Calculated properties

We ran BEEF-vdW on tetragonal SrAuSF in P4/nmm and found that its theoretical smallest direct gap is 0.558 eV.

We ran vdW-DF on tetragonal lanthanum ruthenium copper boride LaRuCuB₂ in I4̄m2 and found that its volume is 15.3 Å³ per atom.

When orthorhombic Al₅P₃O₃ in Pmm2 is calculated with DFT-LDA, the hole mass (harmonic mean over directions) is 0.394 m_e.

When cubic PdCu₄Sn intermetallic in F4̄3m is calculated with r2SCAN meta-GGA, the formation energy is -0.06 eV per atom.

We ran DFT (PBEsol) on cubic PtCu₃ intermetallic in Pm3̄m and found that its theoretical band gap is 0.00 eV. Experiment gives it a band gap of 0 eV (ordered L1_2, metallic, no gap).

When Y3AlGeO8 in Cm is calculated with r2SCAN meta-GGA, the volume is 13.0 Å³ per atom.

When orthorhombic Ga₅P₂As₂Sb in Imm2 is calculated with DFT-LDA, the theoretical band gap is 0.46 eV.

When tetragonal rubidium chromium fluoride Rb₂CrF₅ in P4/mmm (+1.5% equibiaxial strain in (001)) is calculated with PET-OMat-S+D3(BJ) (machine-learned potential), the volume is 19.9 Å³ per atom. Experiment gives unstrained Rb2CrF5 (Pnma) a volume of 16.11 Å³/atom (diffraction).

When cubic TiNbMoIr intermetallic in F4̄3m is calculated with DFT (PBEsol), the formation energy is -0.52 eV per atom.

We ran DFT-LDA on RhPt5 in C2/m (remark: doubtful: it includes the strain energy of another functional's geometry) and found that its formation energy is 0.01 eV per atom.

We ran HISS on D03 Fe₃Ga (P = 6 GPa) (remark: doubtful: the result may have an error that comes from the set-up or the analysis) and found that its lowest optical phonon at the zone centre (negative if imaginary) is -314.3 cm⁻¹.

When B11 TiAu in P4/nmm is calculated with r²SCAN+rVV10 (remark: doubtful: it includes the strain energy of another functional's geometry), the formation energy is -0.48 eV per atom.

When cubic VRh₃ intermetallic in Pm3̄m is calculated with HSE06 hybrid DFT, the density of states within about 0.4 eV of the Fermi level is 0.422 states/eV per atom and the highest zone-centre vibration of the computed cell is 297.9 cm⁻¹.

When TaMo4 in I4/m is calculated with HSEsol, the lowest optical phonon at the zone centre (negative if imaginary) is 159.6 cm⁻¹.

When cubic palladium platinum germanide PdPtGe in F4̄3m is calculated with vdW-DF-cx (remark: doubtful: it includes the strain energy of another functional's geometry), the formation energy is -0.30 eV per atom.

When trigonal Cd₂ZnS₂Te in P3m1 is calculated with BEEF-vdW, the formation energy is -0.55 eV per atom.

When Pt3Cu2 in R-3m (at 16 GPa) is calculated with PET-OMat-S (machine-learned potential) (remark: without LO-TO splitting), the highest zone-center phonon is 278 cm⁻¹.

We ran PET-MAD-S 1.6 (machine-learned potential) on orthorhombic TiTaMoAl intermetallic in Pmmm (remark: without LO-TO splitting) and found that its highest zone-center phonon is 361 cm⁻¹.

When monoclinic ThSe₂Cl₂ in C2/m (-3% equibiaxial strain in (001)) is calculated with rVV10 (remark: without LO-TO splitting), the highest zone-center phonon is 269 cm⁻¹.

When Mg2YRu2 in I4/mmm is calculated with HSE06 hybrid DFT, the lowest optical phonon at the zone centre (negative if imaginary) is 72.05 cm⁻¹.

We ran r²SCAN+D4 on MgCd2ZnO4 in R3m (remark: doubtful: it includes the strain energy of another functional's geometry) and found that its formation energy is -1.71 eV per atom.

We ran DFT (PBEsol) on anatase TiO2 in I41/amd (-0.8% biaxial strain in the (001) plane) and found that its volume is 11.3 Å³ per atom. Measurements on unstrained TiO2 (I41/amd) find a volume of 11.17 Å³/atom (diffraction).

When tetragonal W₃V intermetallic in P4/mmm is calculated with DFT-LDA (remark: without LO-TO splitting), the highest zone-center phonon is 297 cm⁻¹.

We ran B1WC on cubic KNaRbIrH₆ in F4̄3m and found that its theoretical smallest direct gap is 4.866 eV.

We ran r2SCAN meta-GGA on tetragonal titanium ruthenium phosphide TiRu₂P₂ in I4/mmm (keeping the ScRu₂P₂ lattice) and found that its density of states within about 0.2 eV of the Fermi level is 0.540 states/eV per atom, its Drude plasma energy (mean over directions) is 4.183 eV, its Drude plasma energy (in the basal plane) is 3.692 eV, its Drude plasma energy (along c) is 5.023 eV, its resistivity times mean free path, ρλ (mean over directions) is 12.90 10⁻¹⁶ Ω m² and its resistivity times mean free path, ρλ (in the basal plane) is 15.44 10⁻¹⁶ Ω m².

When orthorhombic Nb₂Pd₃ intermetallic in Immm is calculated with OFR2, the density of states within about 0.2 eV of the Fermi level is 0.723 states/eV per atom.

We ran DD-r²SCANH on monoclinic strontium aluminum oxide SrAl₂O₄ in C2 (-1.5% equibiaxial strain in (010)) and found that its theoretical smallest direct gap is 8.182 eV. As measured, unstrained SrAl2O4 (P21) has an optical gap of 6.5 eV (onset of fundamental absorption in VUV spectra).

We ran rVV10 on Y4AsP2Se in P2/m and found that its density of states within about 0.2 eV of the Fermi level is 0.229 states/eV per atom.

When tetragonal indium antimonide InSb in P4/nmm is calculated with HSE06+D3(BJ) (remark: without LO-TO splitting), the highest zone-center phonon is 163 cm⁻¹. In experiments on InSb (zinc blende, F-43m), the highest zone-centre phonon is 180 cm⁻¹ (Raman spectroscopy).

When orthorhombic indium gallium nitride InGaN₂ in Pmc2₁ is calculated with r²SCAN+D3(BJ), the theoretical band gap is 0.87 eV. Experimentally, In0.5Ga0.5N (alloy, wurtzite, P63mc) has a band gap of 1.75 eV (film, 295 K, optical absorption).

We ran mTASK on orthorhombic In₄PAsSb₂ in Pmm2 and found that its theoretical band gap is 0.46 eV.

We ran HSE06 hybrid DFT on monoclinic barium cadmium oxide Ba₂CdO₃ in C2/c and found that its theoretical smallest direct gap is 3.479 eV.